Calculated properties

We ran r2SCAN+U on inverse spinel nickel manganite [Imma, no. 74] and found that its V/N is 10.6 A^3/atom. In experiments on NiMn2O4 (Fd-3m), the volume is 10.77 Å³/atom (diffraction).
We ran HSE06 hybrid DFT on KInBr₂ [Fm-3m, no. 225] and found that its calculated minimum direct band gap is 4.03 eV.
We ran r2SCAN meta-GGA on Mn₄SnSb₃ [P6₃/mmc, no. 194] and found that its calculated bandgap energy is 0.00 eV.
When SnTaS₂ [P6₃/mmc, no. 194] is calculated with r2SCAN meta-GGA, the bulk modulus B is 79 GPa.
We ran r2SCAN+rVV10 on sodium monosulfide [P6₃/mmc, no. 194] and found that its net spin moment is 0.00 μ_B/atom.
When Y₇Ir₅Te₈ [Amm2, no. 38] is calculated with HSE06 hybrid DFT, the calculated bandgap energy is 0.88 eV.
When MgFeRh₂ [Fm-3m, no. 225] is calculated with r2SCAN meta-GGA, the mass density is 8.56 g cm⁻³, the decomposition energy ΔEd (compound minus competing phases) is 14 meV per atom, the cohesive energy is 4.71 eV atom⁻¹ and the D(EF) is 0.44 per eV per atom.
When Zr₂Pd₂In [P4₂/mnm, no. 136] is calculated with r2SCAN meta-GGA, the mass density is 8.80 g cm⁻³, the cohesive energy is 5.12 eV atom⁻¹ and the D(EF) is 0.58 per eV per atom.
We ran r2SCAN+rVV10 on BiPdO₂Br [I4mm, no. 107] and found that its formation energy per atom is -0.84 eV atom⁻¹.
We ran r2SCANh on BeTiN₂ [I-42d, no. 122] and found that its net spin moment is 0.00 μ_B/atom.
When CsSbBr₆ [C2/c, no. 15] is calculated with r2SCAN+rVV10, the V/N is 33.5 A^3/atom.
When RbNaVSe₃ [C2/c, no. 15] is calculated with r2SCAN+rVV10, the formation energy per atom is -1.15 eV atom⁻¹.
We ran DFT (PBE) on Pd5Sn3 [C2/c] and found that its formation energy per atom is -0.53 eV atom⁻¹.
We ran r2SCANh on Ba₂CoRuO₆ [P6₃mc, no. 186] and found that its net spin moment is 0.00 μ_B/atom.
When Tl₂Sr₂CoO₇ [P-42₁m, no. 113] is calculated with r2SCAN meta-GGA, the largest atom-resolved magnetic moment is 2.94 μB, the magnetisation μ0M is 0.00 T and the E(lowest non-FM order) − E(FM) is -26.8 meV per magnetic atom.
We ran r2SCAN+rVV10 on BaCu2As4 [Fddd] and found that its formation energy per atom is -0.47 eV atom⁻¹.